Simulation summary

1. AgMg$_3$GaTe$_5$ [C222]: r²SCAN+rVV10 shear modulus μ 14 GPa, modulus of elasticity 39 GPa
2. Ba$_7$Ca$_8$Cu(O$_2$)$_{16}$ [P1]: PBE0 (remark: the magnetic order is undecided) magnetic moment per atom 0.02 Bohr magnetons per atom
3. Ti(SO$_4$)(OH)$_2$ [P2$_1$/c]: HSE06 calculated band-gap energy 5.15 eV
4. PbBi2V2MoO12 [P-4]: r2SCAN formation energy -2.02 eV atom⁻¹
5. ThTiN$_2$ [Pnma]: r2SCAN average volume per atom 13.3 A^3/atom
6. L-LiTa$_3$O$_8$: HSE06 calculated direct band gap 5.33 eV, calculated band-gap energy (incl. SOC) 5.23 eV, ρ 8.18 g/cc, energy relative to competing phases -6 meV atom⁻¹
7. molybdenum dinitride [R$\bar{3}$m]: r²SCAN+rVV10 average volume per atom 9.4 A^3/atom
8. BaLaMgTaO6 [R3]: HSE06 average volume per atom 13.2 A^3/atom
9. GaBrCl$_2$ [Fddd]: HSE06 calculated band-gap energy 4.13 eV
10. Bi$_{31}$MoAs$_{16}$S$_{31}$Cl [Pm]: r²SCAN+rVV10 average volume per atom 25.6 A^3/atom
11. lanthanum tungsten nitride [R3c]: HSE06 calculated band-gap energy 1.98 eV; vs observed: band gap 1.2 eV (powder)
12. Ba$_4$OSe$_3$ [Pmmn]: HSE06 calculated direct band gap 2.83 eV, ρ 4.98 g/cc, energy relative to competing phases 31 meV atom⁻¹
13. CuIn$_4$SbF$_{20}$(001) [P$\bar{1}$]: HSE06, as a correction to r²SCAN+rVV10 HSE06 ionization potential 12.45 eV, E$_{vac}$ − E$_{CBM}$ (HSE06, most stable face) 9.70 eV
14. CuPd$_2$Te$_2$ [C2]: r2SCAN average volume per atom 21.0 A^3/atom
15. K2Ba3Hf2O5ClF5 [P4/nmm]: r²SCAN+rVV10, without spin-orbit coupling, averaged at 300 K, over all directions direction-averaged hole mass 1.74 m_e
16. MnCrN2 [P4/mmm]: r2SCAN magnetic moment per atom 0.00 Bohr magnetons per atom